Calculated properties

[r2SCAN] Ta₂ZrC₂ in C2/c: density = 11.58 g/cm³, energy above competing phases = 109 meV/atom, cohesive energy = 8.08 eV/atom, states at Fermi level = 0.41 per eV per atom
[r²SCANh] manganese telluride in F4̄3m: largest atomic moment = 4.47 μB, magnetisation = 0.00 T, lead of parallel spins over the best other order = -65 meV per magnetic atom; vs lab value: MnTe (P63/mmc): ordered moment = 4.35 μB (single crystal, for Mn, single-crystal neutron diffraction at 90 K)
[r2SCAN] CuHfSi₂ in P4/nmm, (113) slab: surface energy = 1.73 J/m²
[HSE06] ordered Ba₀.₅Sr₀.₅S in P4/mmm: formation energy = -2.29 eV per atom